First-principles data

* Rb2Co2NiS4 (Fmmm), neutral Ni vacancy, 36-atom cell: r2SCAN+rVV10 net spin moment of the cell 10 μB, largest spin moment on one atom 1.212 μB
* ErPd2In (Fm-3m): DFT (r2SCAN) volume 18.9 Å³/atom [experiment: volume 18.63 Å³/atom (diffraction)]
* MnFe2Co2 (C2/m): DFT (PBEsol) (remark: doubtful) density of states within about 0.4 eV of the Fermi level 1.373 states/eV per atom, spin polarisation near the Fermi level -18.95 %, largest spin moment on one atom 1.530 μB
* ordered MoS₀.₅Te₁.₅ (Pmm2, orthorhombic), neutral Va_Mo center (site 2 of 4), 24 atoms per supercell: hybrid DFT (HSE06) calculated gap between filled and empty levels 0.026 eV